Simulation summary

| Crystal | Symmetry | System | Method | Volume [A^3/atom] | experimental value |
|---|---|---|---|---|---|
| ordered Ga0.5Al0.5As | P3m1 | +3% biaxial strain parallel to (0001) | PBEsol | 24.1 | - |
| MgH2MoO5 | P-1 | - | MACE-MPA-0+D3(BJ) (machine-learned potential) | 12.1 | volume = 11.79 Å³/atom (diffraction) |
| Zn5S3Te2 | C2 | - | PET-OMat-S (machine-learned potential) | 23.6 | - |
| RuCuAl2 intermetallic | P4/mmm | -3% biaxial strain parallel to (100) | LDA | 12.4 | - |
| Cd7S5Se2 | R3m | - | PBE | 27.2 | - |
| CdGa2S4 | Fd-3m | -1.2% uniaxial strain along [001] | r2SCAN | 20.2 | unstrained CdGa2S4 (I-4): volume = 22.37 Å³/atom (diffraction) |
| MgZn2O3 (magnesium zinc oxide) | P-3m1 | +1.5% biaxial strain parallel to (0001) | SevenNet-0 (machine-learned potential) | 10.2 | - |
| VO (vanadium oxide) | R-3m | - | PBE+U | 10.5 | VO (Fm-3m): volume = 8.57 Å³/atom (diffraction) |